Within PET-OMAD-S (machine-learned potential), SbGaS$_{2}$Te in No. 44 is found to have a volume of 29.5 Å³ per atom.
CoNiF4 in Cmmm (+1.2% biaxial strain in the (001) plane) was studied in mBJ, where its largest spin moment on one atom equals 2.855 μB.
Within r2SCAN meta-GGA, Sr$_{3}$Bi$_{2}$O$_{8}$ in No. 166 (using the Sr$_{3}$V$_{2}$O$_{8}$ cell parameters) is found to have a hole mass (harmonic mean over directions) of 0.672 m_e.
Within PET-OMat-S (machine-learned potential), ordered Si$_{0.5}$Ge$_{0.5}$ in No. 164 (+2.4% biaxial strain in (0001), no Poisson relaxation) is found to have an energy relative to the unstrained cell of 14.05 meV/atom and a mean in-plane stress, positive in tension of 4.024 GPa.
CaMgFeH$_{6}$ in No. 216 (+1.5% biaxial strain in (110), no Poisson relaxation) was studied in GW (G0W0 from PBE), where its calculated band gap equals 2.61 eV.
SrVS3 in P63/mmc was studied in MACE-MPA-0 (machine-learned potential), where its lowest optical phonon at the zone centre (negative if imaginary) equals -118.8 cm⁻¹.
Within GGA-PBEsol, GeSi5N8 in I-4 (-0.8% biaxial strain in the (001) plane) is found to have an energy relative to the unstrained cell of 1.354 meV/atom and a mean in-plane stress, positive in tension of -2.635 GPa.
NiCuAl in No. 8 (uniaxial strain ε = +2.4% along [001]) was studied in EAM (force field) (remark: doubtful: it relaxed to a cell whose proportions differ from the given one's by over 8%), where its energy relative to the unstrained cell equals 0.913 meV/atom and its uniaxial stress, positive in tension equals 0.880 GPa.
A two-dimensional structure of BSb was studied in GGA-PBEsol, where its mean distance to the nearest neighbour equals 2.133 Å, its height between the outermost atoms equals 0.000 Å, its lattice constant a equals 3.695 Å and its mean distance from the Sb site to its 3 nearest neighbours equals 2.133 Å.
ordered Mg$_{0.5}$Cd$_{0.5}$Se in No. 186 (using the MgZnSe$_{2}$ cell parameters) was studied in PET-MAD-S 1.6 (machine-learned potential), where its lowest optical phonon at the zone centre (negative if imaginary) equals 22.57 cm⁻¹.
Within GGA-PBEsol, ordered W$_{0.5}$Mo$_{0.5}$Ru$_{3}$ in No. 187 (under biaxial strain of +3% in the (0001) plane) is found to have a calculated band gap of 0.00 eV.
monoclinic TiO (under biaxial strain of -3% in the (001) plane) was studied in GGA-PBE, where its volume equals 10.5 Å³ per atom. When unstrained TiO (C2/m) is measured, the volume is 10.80 Å³/atom (diffraction).
Within GW (G0W0 from PBE), AlPS$_{4}$ in No. 112 (under biaxial strain of +3% in the (001) plane) is found to have a calculated band gap of 4.03 eV.
ordered GaAs$_{0.2}$Sb$_{0.8}$ in No. 160 was studied in GGA-PBEsol, where its lattice constant a equals 4.264 Å, its lattice constant c equals 52.16 Å, its density equals 5.523 g/cm³, its mean distance to the nearest neighbour equals 2.585 Å, its shortest distance from As to its first shell of neighbours equals 2.456 Å and its longest distance from As to its first shell of neighbours equals 2.562 Å.
WTiAl$_{10}$ in No. 149 was studied in PET-OMat-S (machine-learned potential), where its formation energy equals -0.18 eV per atom.
Within GW (G0W0 from PBE), Sc$_{2}$AlN$_{3}$ in No. 71 is found to have a calculated smallest direct gap of 2.753 eV.